cubic perovskite KMnF3 (Pm-3m): theory against experiment

Density: calculated: DFT (r2SCAN) 3.42 g/cm³; r2SCAN+rVV10 3.47 g/cm³; hybrid DFT (HSE06) 3.36 g/cm³; DFT-PBEsol 3.474 g/cm³; r2SCAN+U 3.39 g/cm³; DFT-PBE 3.3 g/cm³ | lab: 3.42 g/cm³ (perovskite); 3.38 g/cm³ (perovskite, X-ray density); 3.409 g/cm³ (perovskite, single crystal, 298 K, X-ray density)
Lattice constant a: calculated: revPBE+D3 4.265 Å; revTPSS 4.205 Å; revPBE 4.318 Å; DFT (r2SCAN) 4.184 Å; PBE+D3 4.225 Å; MS2 4.192 Å; AM05 4.193 Å; B3LYP 4.233 Å; DFT-PBEsol 4.164 Å; PBE0 4.208 Å; DFT (LDA) 4.078 Å; vdW-DF-cx 4.191 Å; rVV10 4.205 Å; DFT-PBE 4.234 Å | lab: 4.189 Å (298 K, diffraction); 4.19 Å (perovskite, cubic or pseudocubic perovskite cell); 4.186 Å (cubic perovskite, 293 K); 4.182 Å (cubic perovskite, X-ray diffraction)
C11: calculated: revTPSS 114 GPa; r2SCAN+D3 130 GPa; DFT-PBEsol 120 GPa; PBE+D3 107 GPa; hybrid DFT (HSE06) 119 GPa; DFT (LDA) 145 GPa; revPBE+D3 97.6 GPa; r2SCAN+rVV10 133 GPa; vdW-DF-cx 114 GPa; PBE0 119 GPa; revPBE 85.7 GPa; DFT (r2SCAN) 126 GPa; HSEsol 132 GPa; DFT-PBE 99.9 GPa | lab: 114.6 GPa (perovskite, single crystal, 298 K, Brillouin light scattering); 115.3 GPa (perovskite, 293 K, sound velocity)
Debye temperature: calculated: DFT-PBE 381.4 K; PET-OMat-S (machine-learned potential) 394 K; DFT-PBEsol 390.6 K; PET-OMat-S+D3(BJ) (machine-learned potential) 401.7 K; DFT (r2SCAN) 412 K; r2SCAN+U 413 K; SevenNet-0 (machine-learned potential) 381.6 K | lab: 408.7 K (perovskite, single crystal, 298 K, from elastic constants, from Hill average velocities, ultrasonic pulse); 418 K (295 K, from elastic constants)
Static dielectric constant: calculated: r2SCAN+U and HSE06 12 | lab: 9.02 (cubic, 300 K, infrared reflection); 9.49 (infrared reflection)
Poisson's ratio: calculated: r2SCAN+D4 0.307; vdW-DF3-opt2 0.313; DFT-PBEsol 0.321; DFT (r2SCAN) 0.306; PET-OMat-S+D3(BJ) (machine-learned potential) 0.302; revPBE+D3 0.298; r2SCAN+rVV10 0.309; DFT-PBE 0.31; r2SCANh 0.306; PBE0 0.301; hybrid DFT (HSE06) 0.301; vdW-DF2 0.308; r2SCAN0 0.302; HSEsol 0.307 | lab: 0.294 (cubic perovskite, 298 K, Hill average of single-crystal elastic constants, ultrasonic pulse)
C44: calculated: r2SCAN0 26.6 GPa; r2SCAN+D3 25.2 GPa; MS2 24.1 GPa; DFT-PBEsol 21.37 GPa; PBE0 25.5 GPa; r2SCANh 25.8 GPa; DFT-PBE 22.68 GPa; DFT (r2SCAN) 25.1 GPa; PET-OMat-S+D3(BJ) (machine-learned potential) 23.5 GPa; hybrid DFT (HSE06) 25.5 GPa; r2SCAN+rVV10 25.1 GPa; revPBE+D3 23.6 GPa; optB88-vdW 24.6 GPa; HSE06+D3 25.7 GPa | lab: 25.6 GPa (perovskite, single crystal, 298 K, Brillouin light scattering); 27.27 GPa (perovskite, 293 K, sound velocity)